When L10 VPt (110) (9.4 Å thick) is calculated with r²SCAN+SOC, the vacuum work function is 4.72 eV.
We ran r²SCAN+D3(BJ) on As substituting for Se (site 2 of 5) in Sn4S3Se5 in P3m1 (1 in 15) (remark: doubtful: the moment doesn't fit the electron count, so bands are partly filled on this k-mesh) and found that its total magnetization of the cell is 0.750 μB and its largest local magnetic moment (spin contribution) is 0.142 μB.
When cadmium-site zinc in Cd$_2$HgS$_2$Te in I$\bar{4}$m2 (1-in-10 replacement) is calculated with GW (G₀W₀@HSE06), the calculated widest gap in the density of states around E$_F$ is 0.993 eV and the calculated energy gap between occupied and unoccupied states is 0.993 eV.
When Pd$_2$PtAl in P4/mmm is calculated with EAM (force field), the cell volume per atom is 14.9 Å³ per atom.
We ran r²SCAN on ordered SrMg$_{0.5}$Cd$_{1.5}$SbBi in Cm and found that its mean Mg–neighbor distance (4 nearest neighbors) is 2.920 angstrom and its mean Cd–neighbor distance (4 nearest neighbors) is 2.951 angstrom.
When a two-dimensional crystal of ordered W$_{0.5}$Mo$_{0.5}$SSe in Pmc2$_1$ (thickness of 2 layers) is calculated with HSE06+D3(BJ), the calculated smallest valence-to-conduction band gap at the same k-point is 2.008 eV and the reciprocal of the direction-averaged inverse hole effective mass is 1.064 m_0. In the lab, W0.5Mo0.5SSe (alloy, P63/mmc) shows an optical gap of 1.74 eV (nanostructure, UV-Vis absorbance).
When Nb2CrFeRu2 in C2/m is calculated with PET-OMat-S (machine-learned potential), the polycrystalline transverse sound velocity is 2.603 km s⁻¹ and the Debye characteristic temperature from elastic data is 357.1 K.
When a neutral S vacancy (site 5 of 7) in TiMo3S7Te in P3m1 (36-atom cell) is calculated with PBEsol+DMFT, the largest long-lived d-shell local moment in the paramagnetic state is 0.306 μB and the largest unscreened (instantaneous) d-shell local moment is 1.790 μB.